1. TiMoCSn [Pmm2], at 1.5 GPa: PBEsol cell length a 2.999 Å, unit-cell parameter b 3.050 Å, cell parameter along the c axis 7.459 Å, density 6.683 g/cm³, nearest-neighbor distance averaged over all atoms 2.198 Å, shortest Mo–neighbor distance in the first coordination shell 1.963 Å
2. Rb2AuInBr6 [Fm-3m]: PBE cell length a 11.10 Å, density 4.671 g/cm³, nearest-neighbor distance averaged over all atoms 3.003 Å
3. Ge3Si3N8 [Imm2], +2% biaxial strain in the (001) plane: PBE cell length a 5.793 Å, unit-cell parameter b 5.817 Å, cell parameter along the c axis 7.931 Å, density 5.147 g/cm³, nearest-neighbor distance averaged over all atoms 1.879 Å, shortest Ge–neighbor distance in the first coordination shell 1.885 Å
4. monoclinic Na2CO3: PBE cell length a 8.959 Å, unit-cell parameter b 5.340 Å, cell parameter along the c axis 6.144 Å, density 2.450 g/cm³, nearest-neighbor distance averaged over all atoms 1.692 Å, angle between the a and c axes of the conventional cell 102.2 deg [expt.: a = 8.92, b = 5.245, c = 6.05 Å (single crystal, 295 K, single-crystal X-ray diffraction, on the paper's own axes), density = 2.55 g/cm³ (natrite)]
5. SnZnBr6, ultrathin sheet: PBE cell length a 6.737 Å, nearest-neighbor distance averaged over all atoms 2.650 Å, z_max − z_min of the atomic positions 3.060 Å
6. ZnCd3Se4 [P21], +1.5% uniaxial strain along [001]: r2SCAN cell length a 7.324 Å, unit-cell parameter b 6.908 Å, cell parameter along the c axis 8.647 Å, density 5.455 g/cm³, nearest-neighbor distance averaged over all atoms 2.557 Å, shortest Se–neighbor distance in the first coordination shell 2.456 Å
7. W2MoO9 [Cmmm], -0.75% biaxial strain in the (001) plane: r2SCAN cell length a 7.349 Å, unit-cell parameter b 12.70 Å, cell parameter along the c axis 3.807 Å, density 5.677 g/cm³, nearest-neighbor distance averaged over all atoms 1.895 Å, shortest O–neighbor distance in the first coordination shell 1.888 Å
8. Mn3La2K2O10 [I4/mmm]: PBE+U cell length a 3.860 Å, cell parameter along the c axis 29.36 Å
9. Ba2Mn2Sb3Bi [I4mm], -1.5% biaxial strain in the (001) plane: PBE cell length a 4.424 Å, cell parameter along the c axis 25.15 Å, density 6.468 g/cm³, nearest-neighbor distance averaged over all atoms 3.051 Å, shortest Sb–neighbor distance in the first coordination shell 2.730 Å, maximum first-shell bond length around antimony 3.584 Å
10. InBiO2Te [I4mm]: LDA cell length a 3.809 Å, cell parameter along the c axis 12.57 Å, density 8.806 g/cm³, nearest-neighbor distance averaged over all atoms 2.425 Å
11. Sc2InGaO6 [P-3m1]: LDA cell length a 3.340 Å, cell parameter along the c axis 12.27 Å, density 5.191 g/cm³, nearest-neighbor distance averaged over all atoms 2.044 Å
12. RuV2CoO6 [R3], -1% biaxial strain in the (0001) plane: r2SCAN (remark: doubtful) cell length a 4.881 Å, cell parameter along the c axis 14.34 Å, density 6.027 g/cm³, nearest-neighbor distance averaged over all atoms 1.930 Å, shortest Co–neighbor distance in the first coordination shell 1.959 Å, maximum first-shell bond length around cobalt 2.118 Å
13. WN [P63mc], +3% biaxial strain in the (0001) plane: r2SCAN cell length a 2.990 Å, cell parameter along the c axis 6.304 Å, density 13.46 g/cm³, nearest-neighbor distance averaged over all atoms 1.982 Å, shortest W–neighbor distance in the first coordination shell 1.982 Å, maximum first-shell bond length around tungsten 2.085 Å [expt.: unstrained WN (hexagonal, P-6m2): density = 15940 kg/m³]
14. VMn2K3O8 [P-3m1]: PBE+U cell length a 5.659 Å, cell parameter along the c axis 7.548 Å
15. MgSiO3 [R32], +2.4% uniaxial strain along [1-100]: PBE cell length a 4.973 Å, cell parameter along the c axis 12.86 Å, density 3.692 g/cm³, nearest-neighbor distance averaged over all atoms 1.851 Å, shortest Si–neighbor distance in the first coordination shell 1.805 Å, maximum first-shell bond length around silicon 1.853 Å [expt.: unstrained MgSiO3 (phase not stated): density = 3.19 g/cm³ (monoclinic)]
16. Cr3P [I-42m]: PBE cell length a 9.045 Å, cell parameter along the c axis 4.485 Å, density 6.770 g/cm³, nearest-neighbor distance averaged over all atoms 2.296 Å, shortest Cr–neighbor distance in the first coordination shell 2.257 Å, maximum first-shell bond length around chromium 2.951 Å [expt.: Cr3P (I-4): density = 6.51 g/cm³ (X-ray)]
17. SiO2 [C2], +1% biaxial strain in the (001) plane: PBE cell length a 7.740 Å, unit-cell parameter b 12.19 Å, cell parameter along the c axis 4.943 Å, density 1.877 g/cm³, nearest-neighbor distance averaged over all atoms 1.630 Å, shortest O–neighbor distance in the first coordination shell 1.620 Å [expt.: unstrained SiO2 (α-tridymite): density = 2.27 g/cm³ (298 K)]
18. FeMnTi2 [P4/mmm]: PBE cell length a 2.967 Å, cell parameter along the c axis 5.947 Å, density 6.550 g/cm³, nearest-neighbor distance averaged over all atoms 2.571 Å, shortest Fe–neighbor distance in the first coordination shell 2.571 Å, maximum first-shell bond length around iron 2.571 Å
19. Zn2MgO3 [Cmc21], +3% biaxial strain in the (001) plane: PBE cell length a 3.396 Å, unit-cell parameter b 17.55 Å, cell parameter along the c axis 5.096 Å, density 4.441 g/cm³, nearest-neighbor distance averaged over all atoms 2.019 Å, shortest Mg–neighbor distance in the first coordination shell 2.012 Å
20. Al12As9SbP2 [Pm], -1.2% biaxial strain in the (010) plane: PBE cell length a 6.930 Å, unit-cell parameter b 8.172 Å, cell parameter along the c axis 9.803 Å, density 3.535 g/cm³, nearest-neighbor distance averaged over all atoms 2.437 Å, shortest P–neighbor distance in the first coordination shell 2.381 Å
21. Bi2LaLi [P4/nmm], +0.75% uniaxial strain along [110]: r2SCAN cell length a 4.527 Å, cell parameter along the c axis 11.23 Å, density 8.139 g/cm³, nearest-neighbor distance averaged over all atoms 3.083 Å, shortest Li–neighbor distance in the first coordination shell 2.879 Å, maximum first-shell bond length around lithium 3.680 Å
22. TiZrSrBaO6 [Pmm2], -1.5% uniaxial strain along [001]: PBE cell length a 5.773 Å, unit-cell parameter b 5.780 Å, cell parameter along the c axis 4.146 Å, density 5.521 g/cm³, nearest-neighbor distance averaged over all atoms 2.130 Å, shortest Ba–neighbor distance in the first coordination shell 2.862 Å
23. MoSSe [P-3m1], +1.5% uniaxial strain along [0001]: PBE+D3(BJ) cell length a 3.210 Å, cell parameter along the c axis 12.60 Å, density 6.116 g/cm³, nearest-neighbor distance averaged over all atoms 2.445 Å, shortest Mo–neighbor distance in the first coordination shell 2.406 Å, maximum first-shell bond length around molybdenum 2.524 Å
24. Hg4SeTe2S [Aem2], -2.25% biaxial strain in the (001) plane: PBEsol cell length a 8.676 Å, unit-cell parameter b 8.652 Å, cell parameter along the c axis 12.92 Å, density 8.002 g/cm³, nearest-neighbor distance averaged over all atoms 2.637 Å, shortest Te–neighbor distance in the first coordination shell 2.790 Å